First-principles data

compound; functional; B_0 [GPa]; measured
kagome metal CsTi₃Bi₅; LDA; 33; -
cubic RbCaF₃; r2SCAN; 55; bulk modulus = 50.33 GPa (cubic perovskite, 298 K, adiabatic, from single-crystal elastic constants, ultrasonic pulse)
tetragonal LiYF₄; r2SCANh; 88; bulk modulus = 81 GPa (Voigt average of ultrasonic elastic constants)
wurtzite ZnO; r2SCAN+rVV10; 154; bulk modulus = 142.6 GPa (zincite, single crystal, 298 K, adiabatic, constant electric field)